DFT results

Fe4CoGa (space group P4/mmm) was studied in HSE12s, where its magnetization M equals 2.4 μB per atom.
Substitutional cadmium on the mercury site (Cd_Hg) (2-fold site) in Hg₂OCl (space group P1̄, no. 2) (substituted fraction x = 1/16) was studied in HSE06 hybrid DFT (remark: doubtful: it includes the strain energy of another functional's geometry), where its substitution energy equals -1.1 eV.
Within rVV10, 1T-HfTe2 (space group P-3m1) is found to have an average DOS within approximately ±0.4 eV of the Fermi level of 0.258 states/eV per atom.
Mn substituting for Ti (14-fold site) in Ti3SiC (space group Cmcm) (1 in 18) was studied in DFT (PBEsol), where its average DOS within approximately ±0.4 eV of the Fermi level equals 0.629 states/eV per atom, its degree of spin polarisation around E_F equals 2.90 %, its total spin moment m_s of the cell equals 1.325 Bohr magnetons and its largest atomic spin magnetic moment equals 1.621 Bohr magnetons.
Within optPBE-vdW, the (101̄0) surface of La₃NiIn₃Ge₂ (space group P6̄2m, no. 189) (6.5 Å thin film) (remark: doubtful: it includes the strain energy of another functional's geometry) is found to have a surface energy σ of 0.9 J m⁻².
In the lab, undoped Cu2ZnGeSe4 (I-4) shows a band gap of 1.38 eV (powder, diffuse reflectance). Within HSE06 hybrid DFT, substitutional iron on the zinc site (Fe_Zn) in stannite Cu₂ZnGeSe₄ (substituted fraction x = 1/4) is found to have a theoretical width of the largest electronic gap close to E_F of 0.884 eV, a theoretical E_gap (HOMO-LUMO) of 0.884 eV, a total spin moment m_s of the cell of 4 Bohr magnetons and a largest atomic spin magnetic moment of 3.500 Bohr magnetons.
Ba4SbBiO (space group I4mm) was studied in MACE-MPA-0 (machine-learned potential), where its compression modulus equals 27 GPa.
Within optB86b-vdW, Mg4La2PtCu (space group Amm2) is found to have a theoretical band gap of 0.0 eV.
Within r2SCAN meta-GGA, the (11-20) surface of MnCo3 (space group P-6m2) (3.7 Å film) is found to have an average DOS within approximately ±0.2 eV of the Fermi level of 0.719 states/eV per atom, a degree of spin polarisation around E_F of -57.57 % and a largest atomic spin magnetic moment of 4.125 Bohr magnetons.
Within DFT (PBEsol), the (001) surface of CdO (space group Fm3̄m, no. 225) (21.2 Å thin film) (remark: doubtful) is found to have a vacuum work function of 5.0 eV.
Within r²SCAN+D3(BJ)-ATM, neutral antisite palladium on the yttrium sublattice (Pd_Y) in Y₂TiPd₉ (space group P4/mmm, no. 123) (vs. pure elements, 24 atoms/cell) is found to have an E_form of 3.6 eV.
Measurements on undoped GaTaO4 (P2/c) find a band gap of 4.61 eV (powder, diffuse reflectance). Within HSE06 hybrid DFT, Cr substituting for Ta in wolframite-type GaTaO4 (space group P2/c) (1 in 8) is found to have a theoretical width of the largest electronic gap close to E_F of 2.467 eV, a theoretical E_gap (HOMO-LUMO) of 2.467 eV, a total spin moment m_s of the cell of 1 Bohr magnetons and a largest atomic spin magnetic moment of 0.907 Bohr magnetons.
Within DFT (PBEsol), Ti7Co6 (space group R-3m) is found to have an atomic volume of 13 A^3/atom.
Within HSE06 hybrid DFT, the (010) surface of BaAsF (space group C2/m, no. 12) (6.7 Å thin film) is found to have a theoretical band gap of 1.0 eV.
Within BEEF-vdW, the (101̄0) surface of ZrPo (space group P6₃/mmc, no. 194) (16.3 Å thin film) is found to have a vacuum work function of 3.8 eV.
A film with its surfaces parallel to the (101̄0) planes of YPt₂Sn (thickness t ≈ 12 Å) was studied in HISS, where its average DOS within approximately ±0.2 eV of the Fermi level equals 0.318 states/eV per atom.
The (101) surface of Cu₂P (space group P4/nmm, no. 129) (12.2 Å thin film) was studied in vdW-DF-C09 (remark: doubtful: it includes the strain energy of another functional's geometry), where its surface energy σ equals 1.4 J m⁻².
Mn2AlGaGe2 (space group Imma) was studied in PET-OMat-S (machine-learned potential), where its atomic volume equals 15 A^3/atom.
Within HSE06 hybrid DFT, substitutional mercury on the gallium site (Hg_Ga) in Cu₂Ga₂SeTe₃ (space group C2, no. 5) (substituted fraction x = 1/8) is found to have a theoretical width of the largest electronic gap close to E_F of 1.087 eV and a theoretical E_gap (HOMO-LUMO) of 0.000 eV.
The (001) surface of Au₃Ag₂In (space group P2/m, no. 10) (19.2 Å thin film) was studied in r2SCAN meta-GGA, where its theoretical band gap equals 0.0 eV.
A neutral Ti-on-Ir antisite in Ti2CrIr (space group P4/mmm) (32-atom cell) was studied in r2SCAN meta-GGA (remark: doubtful: the average over energy may be far from the value at the Fermi level itself, and can even change the other way), where its average DOS within approximately ±0.4 eV of the Fermi level equals 0.948 states/eV per atom.
Cu₂InBS₄ (space group I4̄, no. 82) was studied in r2SCAN meta-GGA, where its theoretical width of the largest electronic gap close to E_F equals 1.562 eV and its theoretical E_gap (HOMO-LUMO) equals 1.562 eV.
L12 Ni₃In was studied in HSE06 hybrid DFT, where its average DOS within approximately ±0.4 eV of the Fermi level equals 0.316 states/eV per atom, its degree of spin polarisation around E_F equals -14.07 % and its largest atomic spin magnetic moment equals 0.563 Bohr magnetons.
The (001) surface of NbSn (space group Cmcm, no. 63) (4.4 Å thin film) was studied in r²SCAN+D3(BJ), where its surface energy σ equals 1.9 J m⁻².